Q: What does DFT-r2SCAN give for AuCu3-type Pb3U (remark: not the ground state)?
A: The density of electronic states g(E) within roughly 0.4 eV on either side of the Fermi level is 1.355 states/eV per atom, the electron spin polarization in an energy window around EF is 58.69 % and the maximum spin magnetic moment on a single atom is 2.748 μ_B.
In the lab, Pb3U (Pm-3m) shows an ordered moment of 1.7 μB (polycrystal, for U, 4.2 K, powder neutron diffraction).